| compound | symmetry | case | functional | volume [Å^3/atom] | lab value |
|---|---|---|---|---|---|
| LiBF4 | Cmcm | - | GGA-PBE | 11.1 | LiBF4 (P3121): volume = 12.67 Å³/atom (200 K, diffraction) |
| triclinic ytterbium hafnium tantalum germanide YbHfTa3Ge4 | #2 | spin-paired calculation | r2SCAN meta-GGA | 17.7 | - |
| monoclinic cesium cobalt oxide Cs2CoO3 | #12 | - | r2SCAN+U | 24.2 | - |
| Li3Cu5Hf2S8 | P-42m | - | GGA-PBE | 20.2 | - |
| hexagonal PSb3Zr5 | #193 | - | r2SCAN meta-GGA | 21.0 | - |
| LiPb2O2Cl | Cm | - | DFT-LDA | 19.7 | - |
| tetragonal FeRh2Zn intermetallic | #123 | - | r2SCAN meta-GGA | 13.3 | - |
| Y3GaI3 | P-31m | - | r2SCAN meta-GGA | 35.6 | - |